First-principles data

compound	symmetry	system	measured	method	remark	result
NaLi₂LuP₂	P3̄m1, no. 164	-	-	TASK	-	m_e* 0.45 m_e
Sr₂GeS₃	C2/c, no. 15	-	-	HSE06	-	enthalpy of formation -1.58 eV per atom
COTe	R3m, no. 160	ε_[112̄0] = +2%, uniaxial	-	r2SCAN+D3(BJ)	doubtful	m_e* 1.09 m_e
MnCoGe	I4mm	-	-	r2SCAN	doubtful: it relaxed to a cell whose proportions differ from the given one's by over 8%	incompressibility 110 GPa
In₂GaAlN₄	Imm2, no. 44	+1% (001) biaxial strain	-	HSE06	-	lattice constant a 3.441 angstrom; cell length b 9.332 angstrom; unit-cell parameter c 6.651 angstrom; calculated density 5.947 g cm⁻³; average nearest-neighbor distance ⟨d_NN⟩ 1.970 angstrom; minimum first-shell distance around Al 1.931 angstrom
ZnTe	P4₂/mnm, no. 136	-	ZnTe (F-43m): volume 28.22 Å³/atom (diffraction)	PBEsol	-	V/N 29.5 Å^3/atom
SrCa₂Te₃	P3̄m1, no. 164	-	-	PBEsol	-	speed of sound (shear waves, polycrystal) 2.270 km s⁻¹; elastic Debye temperature θ_D 234.1 K
Nb2VSiGe5	C2	-	-	r2SCAN	-	V/N 15.4 Å^3/atom